Calculated properties

Formula & Symmetry & Theory & Result & experiment \\
\hline
YbMgS2 & P4/mmm & r2SCAN & mass per unit volume 5.42 g/cm3; E_coh 4.39 eV/atom; DOS at the Fermi level 0.237 per eV per atom & - \\
BaHfN2 & P4/nmm & HSE06 & calculated bandgap energy 2.27 eV & band gap 2.17 eV (polycrystal, optical absorption edge) \\
orthorhombic BaNi2P4 & - & r2SCAN & mass per unit volume 5.12 g/cm3; energy above the convex hull of competing phases -29 meV/atom; E_coh 4.32 eV/atom; DOS at the Fermi level 0.27 per eV per atom & - \\
LaCuTc2O6 & R32 & r²SCAN+rVV10 & maximum local magnetic moment 1.42 Bohr magnetons; μ_0M_s 0.00 T & - \\
Ba4Pa2O9 & P63/mmc & r2SCAN & mass per unit volume 6.29 g/cm3; energy above the convex hull of competing phases 173 meV/atom; E_coh 6.41 eV/atom & - \\
ThPdSn & F-43m & HSE06 & calculated bandgap energy 0.53 eV & - \\
Ca5Ga2As6 & Pbam & G0W0 from r²SCAN (with r²SCAN's spin-orbit coupling added) & smallest direct bandgap in single-shot GW (G₀W₀) with spin–orbit effects 0.94 eV; calculated Eg,dir − Eg (G0W0+SOC) 0.00 eV & - \\
HfTiAl & P63/mmc & r2SCAN & mass per unit volume 7.65 g/cm3; energy above the convex hull of competing phases 77 meV/atom; E_coh 5.17 eV/atom; DOS at the Fermi level 1.04 per eV per atom & - \\